Calculated properties

[PBEsol] HfTaNb2C4 (space group Cmmm), at 3 GPa: DOS within ~0.2 eV of E_F = 0.328 states/eV per atom
[PBEsol] BiInGa2O6 (space group P-3m1): hole conductivity effective mass (directional harmonic mean) = 2.019 m_e
[HSE06] SrSc2HfO6 (space group Pmc21): computed minimum direct band gap = 5.806 eV
[PBEsol] Ba4HfZrTi2O12 (space group I4/mmm), +0.5% biaxial strain in the (001) plane: a-axis length = 8.176 angstrom, c-axis length = 8.178 angstrom, mass density = 6.723 g cm⁻³, average distance from each atom to its closest neighbor = 2.183 angstrom, smallest first-neighbour distance of zirconium = 2.053 angstrom, longest Zr–neighbour distance in the first coordination sphere = 2.109 angstrom
[PBE] orthorhombic Ca2Si, +3.6% shear deformation between [100] and [010]: computed electronic band gap = 0.20 eV [expt.: unstrained Ca2Si (Pnma): band gap = 0.9 eV (298 K)]
[LDA] ZnSiN2 (space group P-6m2) (remark: without LO-TO splitting): highest optical phonon frequency at Γ = 723 cm-1
[PBE] KLaSn2O6 (space group P4/mmm), (110) biaxial strain, ε = +2% (remark: doubtful): hole conductivity effective mass (directional harmonic mean) = 2.046 m_e
[rVV10] Sn4SSeTe2 (space group Pm): mean atomic volume = 31.2 Å^3/atom
[LDA] InGa3Se3S (space group P3m1): mean atomic volume = 23.9 Å^3/atom
[SevenNet-0 (machine-learned potential)] RuCoAl2 (space group P4/mmm): K_0 = 194 GPa
[r2SCAN] cubic K2SiF6 (space group Fm-3m), -1.5% uniaxial strain parallel to [111]: lowest ω_opt(Γ) (< 0 if imaginary) = 63.17 cm-1, direction-averaged optical dielectric constant = 1.867, directionally averaged long-wavelength refractive index = 1.367, birefringence (n_e − n_o) = 0.000 [expt.: unstrained K2SiF6 (hieratite, Fm-3m): refractive index = 1.34 (at 589 nm)]
[LDA] Li3W4O12 (space group Im-3m): DOS within ~0.4 eV of E_F = 0.167 states/eV per atom
[PET-OMAD-S (machine-learned potential)] IrPt2PdSi4 (space group Pm): G_Hill = 78.36 GPa, Hill-averaged Young's modulus = 206.9 GPa, Poisson's ratio (Hill) = 0.320, longitudinal sound speed in the polycrystalline material = 5.091 km s⁻¹, S-wave velocity of the polycrystalline material = 2.619 km s⁻¹, Debye temperature from elastic constants = 357.6 K
[PBEsol] Mg7Hf (space group Fm-3m): DOS within ~0.2 eV of E_F = 0.898 states/eV per atom
[MACE-MPA-0 (machine-learned potential)] Ca2Ni6P5 (space group I4/mmm), +3% uniaxial strain parallel to [001]: mean atomic volume = 14.0 Å^3/atom
[WC] vacancy-ordered double perovskite Cs2SnCl6 (space group Fm-3m), +2.4% biaxial strain in the (001) plane (remark: doubtful): hole conductivity effective mass (directional harmonic mean) = 1.936 m_e
[PBEsol] Fe2InO4 (space group R-3m), (0001) biaxial strain, ε = -1.5%: a-axis length = 3.317 angstrom, c-axis length = 25.69 angstrom, mass density = 5.911 g cm⁻³, average distance from each atom to its closest neighbor = 1.983 angstrom, smallest first-neighbour distance of iron = 1.926 angstrom, longest Fe–neighbour distance in the first coordination sphere = 2.234 angstrom [expt.: unstrained Fe2InO4 ((1,1)-type, R-3m): a = 3.339 Å]
[rSCAN] Sn3TeSe5 (space group P31m): computed minimum direct band gap = 0.883 eV
[HSE06@PBE] GeSi5C6 (space group P3m1), using the SnSi5C6 cell parameters: computed electronic band gap = 2.61 eV
[PET-OMat-S (machine-learned potential)] rock-salt PbSe (space group Fm-3m), (001) biaxial strain, ε = +1.6%: mean atomic volume = 30.9 Å^3/atom [expt.: unstrained PbSe (Fm-3m): volume = 28.67 Å³/atom (298 K, diffraction)]
[revPBE+D3(BJ)] Al (space group Fm-3m): C44 = 52.62 GPa [expt.: C44 = 28.3 GPa (at room temperature, on a single crystal)]
[PBE+D3(BJ)] CaMgCl4 (space group C2/m), C2/m order with 50% unlike pairs: total (electronic + ionic) dielectric constant = 5.7
[rev-vdW-DF2] ordered W0.25Mo0.75Te2 (space group Imm2), +1% uniaxial strain parallel to [001]: a-axis length = 3.528 angstrom, lattice parameter b = 28.07 angstrom, c-axis length = 6.184 angstrom, mass density = 8.093 g cm⁻³, average distance from each atom to its closest neighbor = 2.733 angstrom, smallest first-neighbour distance of molybdenum = 2.732 angstrom
[PBE] Sr2ZrTiO6 (space group P4/mmm): mass density = 5.063 g cm⁻³, average distance from each atom to its closest neighbor = 2.157 angstrom, a-axis length = 4.079 angstrom, c-axis length = 8.088 angstrom, average Ti-site bond length (6 nearest neighbors) = 2.002 angstrom
[PBE0+D3(BJ)] ZrSiO4 (space group P21/c): computed electronic band gap = 5.04 eV [expt.: ZrSiO4 (phase not stated): band gap = 6.5 eV (approximate)]
[MACE-MPA-0 (machine-learned potential)] TaMo5N6 (space group P3m1): K_0 = 216 GPa
[rev-vdW-DF2] PbWSe4 (space group P2/m): average Pb-site bond length (6 nearest neighbors) = 2.964 angstrom
[PBEsol] Al4PAs2Sb (space group Cm): average Al-site bond length (4 nearest neighbors) = 2.489 angstrom
[PBEsol] PbSO3 (space group P21/m), +2.25% biaxial strain in the (010) plane: mean atomic volume = 14.9 Å^3/atom [expt.: unstrained PbSO3 (P21/m): volume = 14.77 Å³/atom (diffraction)]
[PBE] In2O3 (space group R-3): ΔE_f = -1.48 eV per atom [expt.: In2O3 (Ia-3): formation enthalpy = -927.4 kJ/mol (298 K)]
[rev-vdW-DF2] WTi3Te8 (space group Imm2), using the WMo3Te8 cell parameters: average distance from each atom to its closest neighbor = 2.744 angstrom, average Ti-site bond length (6 nearest neighbors) = 2.760 angstrom
[PBE] Ba2ZrSnO6 (space group P4/mmm), +2.4% (001) biaxial strain, out-of-plane dimension fixed: electron band mass = 0.29 m_e